First-principles data

Q: What does DFT (r2SCAN) give for TbCo₃B₂ in P6/mmm?
A: The density of states N(E) averaged over approximately E_F ± 0.4 eV is 0.562 states/eV per atom, the spin polarization near E_F is -38.43 % and the largest local magnetic moment (spin contribution) is 6.014 Bohr magnetons.
When it is measured, the ordered moment is 5.4 μB (for Tb, neutron scattering).